GaAl2N3 (Imm2), -2% (001) biaxial strain by PBEsol => strain energy per atom 7.738 meV atom⁻¹, mean in-plane stress σ∥ (positive = tensile) -5.828 GPa
VNi5 (Cmmm) by OFR2 (remark: doubtful: it includes the strain energy of another functional's geometry) => formation energy from the elements -0.17 eV atom⁻¹
FrCdICl2 (P4/mmm) by optPBE-vdW => harmonic average of the effective mass of holes over crystal directions 0.781 m₀, Hill shear modulus 12.74 GPa, E_VRH 33.01 GPa, maximum zone-centre phonon frequency ω_max of the modelled cell 168.8 cm-1, Poisson's ratio from the Hill-averaged bulk and shear moduli 0.296, polycrystalline P-wave velocity 2.950 km/s
MgAu2Al (P4/mmm) by PBEsol => elastic Debye temperature θD 227.6 K
CdCu2Zn4 (I4/mmm) by HSE06 => computed band gap Eg 0.00 eV
Sr2AlNbO6 (I4/m) by SevenNet-l3i5 (machine-learned potential) (remark: doubtful) => mean atomic volume 12.2 Å^3/atom
ScCoFeGe2 (I-4m2), -1.5% (001) biaxial strain by HSE06 => computed band gap Eg 0.00 eV
CsGeO6I (P312) by SevenNet-0 (machine-learned potential) => lowest zone-centre optic mode frequency (negative when imaginary) 47.48 cm-1
Pt2Al3 (P-3m1) by r2SCAN (remark: without LO-TO splitting) => ω_max(Γ) 358 cm-1
ScZrAl (I4mm) by HSE12 (remark: without LO-TO splitting) => ω_max(Γ) 284 cm-1
TiAlN2 (I41/amd) by r2SCAN => electronic DOS in a window of about ±0.2 eV centered on the Fermi energy 0.271 states/eV per atom
InGa2AlAs4 (Pmm2), ε_biax = +2.4% in the (100) plane, all other strains zero by SOGGA (remark: doubtful: the gap is so narrow that the bands may be crossed or inverted) => computed lowest direct band-gap energy E_dir 0.130 eV
AlVO4 (P2/c), P = 3 GPa by PET-OMat-S (machine-learned potential) => mean atomic volume 9.3 Å^3/atom
CsAgZnTe2 (I-4m2) by HSEsol => computed lowest direct band-gap energy E_dir 1.431 eV
BaSr3Sb2O (I4mm) by HSE06 => unit-cell edge length a 5.010 Å, c-axis length 17.85 Å, density ρ 4.891 g/cm^3, avg. NN distance rNN 2.914 Å, mean nearest-neighbour distance of Sr 2.533 Å
TiRu2P2 (I4/mmm) by LDA => electronic DOS in a window of about ±0.2 eV centered on the Fermi energy 0.520 states/eV per atom
V4GePN2 (P-6m2) by HSE06 => lowest zone-centre optic mode frequency (negative when imaginary) 126.5 cm-1
Au3Ag3Al2 (P-62m) by PBEsol => lowest zone-centre optic mode frequency (negative when imaginary) 52.23 cm-1, basal-plane ρe-ph at room temperature 11.64 μΩ cm, phonon contribution to the c-axis resistivity at room temperature 8.851 μΩ cm, λe-ph 0.275, electron mean free path (EMFP) at room temperature 16.01 nm
Sr5SSe4 (I4/mmm) by PBEsol (remark: without LO-TO splitting) => ω_max(Γ) 230 cm-1
Pt5Sn (P-62m) by HSEsol => single-crystal elastic constant C33 352.6 GPa, single-crystal elastic constant C44 29.79 GPa, Poisson's ratio from the Hill-averaged bulk and shear moduli 0.411, polycrystalline P-wave velocity 4.081 km/s, S-wave velocity of the polycrystalline material 1.584 km/s, elastic Debye temperature θD 214.4 K
AuCd2AlS4 (I-42m) by r2SCAN => formation energy from the elements -0.78 eV atom⁻¹
α-cristobalite SiO2 (P41212) by r2SCAN (remark: without LO-TO splitting) => ω_max(Γ) 1199 cm-1; vs experiment: highest zone-centre phonon 1196 cm⁻¹ (powder, infrared spectroscopy)
Ca2Zn2SiAl (P-6m2) by PBEsol => single-crystal elastic constant C33 45.13 GPa, single-crystal elastic constant C44 43.17 GPa, free-carrier plasma energy averaged over all directions 4.263 eV, intraband plasma frequency ωp (E ∥ ab) 3.915 eV, intraband plasma frequency ωp (E ∥ c) 4.887 eV, direction-averaged resistivity scaling figure of merit (ρ0λ) 15.21 10⁻¹⁶ Ω m²
tetragonal BaO2 (I4/mmm) by r²SCAN+D3(BJ) => harmonic average of the effective mass of holes over crystal directions 3.033 m₀